Simulation summary

crystal  symmetry  system  method  remark  result  experiment
Zn4CdSe4Te  R3m  biaxially strained by +2% in the (0001) plane  r²SCAN  -  theoretical smallest direct gap 0.326 eV  -
C6H14N4O4S2  P-1  at 0.5 GPa  r²SCAN+D3(BJ)  -  volume 9.6 Å³ per atom  C6H14N4O4S2 (P-1) at ambient pressure: volume = 10.37 Å³/atom (100 K, diffraction)
Ba2NiP2  I4/mmm  -  GGA-PBEsol  -  formation energy -0.61 eV per atom  -
Ba4PTe2Br  I4/mmm  -  GGA-PBEsol  -  theoretical smallest direct gap 0.825 eV  -
Zn2RbCl5  C2  -  HSE  -  mean distance from the Cl site to its first shell of neighbours 2.285 Å  -
C6H2B2F2Se4  P-1  -  HSE06+D3(BJ)  doubtful  hole mass (harmonic mean over directions) 1.983 m_e  -
YAl  Pm-3m  -  GGA-PBEsol  -  density of states within about 0.2 eV of the Fermi level 0.354 states/eV per atom; mean Fermi velocity 5.438 10⁵ m/s; shear modulus (Hill average) 37.58 GPa; Young's modulus (Hill average) 95.10 GPa; elastic constant C11 86.28 GPa; elastic constant C12 58.18 GPa  -
Sn3TiSSe7  P3m1  at 1 GPa  PET-MAD-S 1.6+D3(BJ) (machine-learned potential)  -  volume 24.0 Å³ per atom  -
Cr3B4  Immm  at 12 GPa  r²SCAN  -  volume 7.6 Å³ per atom  Cr3B4 (Immm) at ambient pressure: volume = 8.20 Å³/atom (diffraction)
SiSbTe3  P1  -  OFR2  doubtful: it includes the strain energy of another functional's geometry  energy relative to the Cm order with 33% unlike pairs -4.590 meV/atom  -
bcc SF6  Im-3m  -  r²SCAN+D3(BJ)  -  theoretical smallest direct gap 7.042 eV  -
SnIn2Cu2Sb  R3m  -  HSE  doubtful  density of states within about 0.2 eV of the Fermi level 0.325 states/eV per atom  -